DFT results

cubic ordered Al0.25Ga0.75P (space group P-43m) by GGA-PBEsol → computed band-gap energy 1.48 eV
tetragonal titanium(IV) selenide (TiSe2) (space group I41/amd) by revTPSS → computed band-gap energy 0.00 eV [measured: TiSe2 (P-3m1): band gap 0.07 eV]
Cu2O (space group Pn-3m) by GW (G0W0 from LDA) → computed band-gap energy 1.38 eV [measured: band gap 2.0 eV (0 K)]
cubic dipotassium monosulfide (K2S) (space group Fm-3m) by DFT-LDA → computed band-gap energy 2.33 eV
rocksalt calcium monotelluride by GW (G0W0 from PBE) → computed band-gap energy 2.78 eV [measured: optical gap 4.1 eV]
CsCl-type caesium bromide by GW (G0W0 from PBE) → computed band-gap energy 6.67 eV [measured: band gap 7.3 eV]
zinc-blende GaN (space group F-43m) by GW (G0W0 from PBEsol) → computed band-gap energy 2.92 eV [measured: band gap 3.3 eV (zincblende, 0 K, direct)]
cubic common salt (NaCl) (space group Fm-3m), at the lattice parameters of NaBr by PW91 → computed band-gap energy 4.52 eV [measured: unstrained NaCl (Fm-3m): band gap 9.0 eV (approximate value)]